DFT results

When a neutral C vacancy (site 4 of 4) in Sn2Si5C4Ge3 in P1 (28-atom cell, from the pure elements) is calculated with PET-OMat-S (machine-learned potential), the formation enthalpy is -0.6 eV. We ran rVV10 on the (100) surface of CaRh2Si2 in I4/mmm (8.1 Å film) and found that its E<sub>vac</sub> − E<sub>F</sub> is 4.3 eV. We ran r²SCAN on the (0001) rhombohedral MnFe<sub>4</sub> surface in R-3m (12.1 Å film) and found that its E<sub>vac</sub> − E<sub>F</sub> is 3.8 eV. When a neutral missing Hf atom in orthorhombic Hf<sub>2</sub>Ti<sub>2</sub>Al<sub>3</sub> in Cmmm (28-atom cell) is calculated with r²SCAN, the DOS within ~0.4 eV of E<sub>F</sub> is 0.675 states/eV per atom. When a neutral missing Sn atom (next to 3 Ge and 1 Sn) in monoclinic ordered Sn<sub>0.5</sub>Ge<sub>0.25</sub>Si<sub>0.25</sub> in Cm (24-atom cell, from the pure elements) is calculated with HSE (remark: doubtful: it includes the strain energy of another functional's geometry), the formation enthalpy is 2.7 eV. We ran HSE on neutral antisite Sb on the Zn sublattice in rhombohedral Cs<sub>2</sub>K<sub>2</sub>ZnSb<sub>2</sub> in R-3m (28-atom cell) and found that its calculated largest energy gap near the Fermi level is 0.867 eV, its calculated HOMO-LUMO energy gap ΔE<sub>HL</sub> is 0.867 eV, its net μ<sub>spin</sub> per cell is 1 Bohr magnetons and its maximum local spin moment is 0.244 Bohr magnetons. We ran SCAN+rVV10 on the (100) tetragonal KMnSb surface in P4/nmm (11.4 Å film) (remark: not the ground state) and found that its E<sub>vac</sub> − E<sub>F</sub> is 2.9 eV. When a neutral Si vacancy in Sr5Si2As in I4/mcm (32-atom cell) is calculated with GGA-PBEsol (remark: doubtful: it relaxed to a cell whose proportions differ from the given one's by over 8%), the DOS within ~0.4 eV of E<sub>F</sub> is 0.462 states/eV per atom. When the (010) monoclinic Cu<sub>2</sub>ZnSnSeTe<sub>3</sub> surface in Cm (12.7 Å film) is calculated with HSE, the calculated band gap is 1.0 eV. When the (11-20) hexagonal BaPdAs surface in P-6m2 (4.3 Å film) is calculated with r²SCAN, the surface energy per unit area is 0.8 J/m^2. When CaCo2As2 in P4/nmm is calculated with LDA, the DOS within ~0.2 eV of E<sub>F</sub> is 0.669 states/eV per atom, the electron spin polarization in an energy window around E<sub>F</sub> is 9.31 % and the maximum local spin moment is 0.449 Bohr magnetons. Experimentally, CaCo2As2 (I4/mmm) has an ordered moment of 0.37 μB (for Co, 10 K, saturation magnetisation). When Co substituting for Ir in IrAs3 in Im-3 (1 in 8) is calculated with HSE (remark: doubtful: it includes the strain energy of another functional's geometry), the energy of substitution is 1.3 eV.